{"formula": "Pt₃PdGeSi₃", "sg": "Pm", "case": "biaxial ε∥ = -1.5%, (100) plane", "xc": "PET-OMAD-S (machine-learned potential)", "atomic volume [Å^3/atom]": 14.9}
{"formula": "La₃Ni₄Si₄", "sg": "Immm", "case": "biaxial ε∥ = +0.5%, (001) plane", "xc": "PBEsol", "a-axis lattice constant [Å]": 4.092, "b-axis lattice constant [Å]": 4.165, "cell parameter along the c axis [Å]": 23.26, "density [g/cm3]": 6.397, "avg. NN distance rNN [Å]": 2.544, "minimum first-shell coordination distance d_min of Ni [Å]": 2.332, "measured": "La3Ni4Si4 (Immm): a = 4.13, b = 4.176, c = 23.578 Å (X-ray diffraction, on the paper's own axes)"}